| Compound | Symmetry | Case | Method | Remark | Result | measured |
|---|---|---|---|---|---|---|
| RbYIn2I6 | R3 | - | GGA-PBEsol | - | volume 45 Å³ per atom | - |
| GaAl2P2Sb | Imm2 | - | r²SCAN | - | lattice constant a 4.032 Å; lattice constant b 4.034 Å; lattice constant c 17.04 Å | - |
| tetragonal TiVAl2 | P4/mmm | - | GGA-PBEsol | - | volume 15 Å³ per atom | - |
| cubic ZnSn2 | Fm-3m | neutral hydrogen at an interstitial site, 24-atom supercell | r²SCAN | doubtful | density of states within about 0.4 eV of the Fermi level 0.364 states/eV per atom | - |
| pilsenite (Bi4Te3) | - | lutetium replacing bismuth (3-fold site), 1 out of 16 | r²SCAN | - | lattice constant a 4.483 Å; lattice constant c 42.43 Å; mean distance from the doped site to its 3 nearest neighbours 3.125 Å; change in volume per atom -2.161 % | - |
| rhombohedral Sc4RhPdGa2 | R-3m | neutral rhodium vacancy defect, 32-atom supercell, referenced to the pure elements | HSE | doubtful: it includes the strain energy of another functional's geometry | defect formation energy 2.4 eV | - |
| tetragonal Mg9In2Sn | P4/mmm | silver replacing magnesium (site 1 of 4), 1 out of 36 | r²SCAN | - | density of states within about 0.4 eV of the Fermi level 0.373 states/eV per atom | - |
| cubic LaScAgGa | F-43m | neutral scandium-on-lanthanum antisite, 32-atom supercell | r²SCAN | - | mean outward shift of the defect site's first shell of neighbours -0.270 Å; largest shift of a host atom 0.361 Å | - |
| tetragonal LaSn2Sb | P4/mmm | arsenic replacing antimony, 1 out of 8 | HSE | - | density of states within about 0.4 eV of the Fermi level 0.492 states/eV per atom | - |
| orthorhombic MgCu2SiS2Se2(110) surface | Fmm2 | 11.0 Å thick layer | r2SCAN+SOC | doubtful: it includes the strain energy of another functional's geometry | surface energy 0.7 J/m² | - |
| monoclinic VSn2TaTe8 | P2/m | - | r2SCAN+D3(BJ) | - | net moment 0.1 μB per atom | - |
| tetradymite-type Bi2Se2Te | - | platinum replacing bismuth, 1 out of 14 | rev-vdW-DF2 | - | calculated widest gap near the Fermi level 0.370 eV; calculated gap between filled and empty levels 0.000 eV | undoped Bi2Se2Te (alloy, R-3m): band gap 0.25 eV (ARPES at 10-80 K) |
| tetragonal Sn6SiO8 | I-4m2 | platinum replacing tin, 1 out of 12 | DFT-LDA | - | calculated widest gap near the Fermi level 0.358 eV; calculated gap between filled and empty levels 0.000 eV | - |
| orthorhombic Sn5BiSb4 | Fmmm | indium replacing tin (next to 1 Bi and 5 Sb), 1 out of 15 | PET-MAD-S 1.6 (machine-learned potential) | doubtful: it relaxed to a cell whose proportions differ from the given one's by over 8% | substitution energy -0.8 eV | - |
| monoclinic Cr2Ag2SbS6 | C2/m | - | GGA-PBEsol | - | hole mass (harmonic mean over directions) 0.747 m_e; shear modulus (Hill average) 14.47 GPa; Young's modulus (Hill average) 39.95 GPa; largest spin moment on one atom 2.501 μB; Poisson's ratio (Hill average) 0.380; longitudinal speed of sound in a polycrystal 4.141 km/s | - |
| hexagonal CaCdPb | P-62m | - | PET-OMat-S (machine-learned potential) | - | volume 29 Å³ per atom | - |
| D019 WCo3 | P63/mmc | magnesium replacing cobalt, 1 out of 18 | HISS | - | net spin moment of the cell 29.26 μB; largest spin moment on one atom 2.075 μB | - |
| W2Re2MoS6Se4 | Cm | - | rev-vdW-DF2 | - | density of states within about 0.4 eV of the Fermi level 0.358 states/eV per atom; energy of mixing from W2Mo3S6Se4 and W2Re3S6Se4 in the Cm structure 17.43 meV/atom | - |
| orthorhombic Ta4Ga2C | Pbam | - | GGA-PBEsol | - | elastic Debye temperature 390.2 K | - |
| Cs2InF5 | P4/mmm | Rb substituting for Cs, 1 in 8 | DFT-LDA | - | substitution energy 0.2 eV | - |
| orthorhombic Ru7IrSi8 | Fmmm | neutral silicon vacancy defect (next to 2 Ir and 6 Ru), 32-atom supercell | HSEsol | doubtful | density of states within about 0.4 eV of the Fermi level 0.138 states/eV per atom | - |
| hexagonal CsSnSb | P63mc | tellurium replacing antimony, 1 out of 8 | TASK | doubtful: the moment doesn't fit the electron count, so bands are partly filled on this k-mesh | net spin moment of the cell 0.692 μB; largest spin moment on one atom 0.078 μB | - |
| Zr2IrPtSi2 | Pmn21 | (100) surface, 3.9 Å film | HSE | doubtful: it includes the strain energy of another functional's geometry | surface energy 2.4 J/m² | - |
| trigonal RbMgRhCl6(11-20) surface | P312 | 12.5 Å thick layer | r²SCAN | - | ionization potential 6.9 eV | - |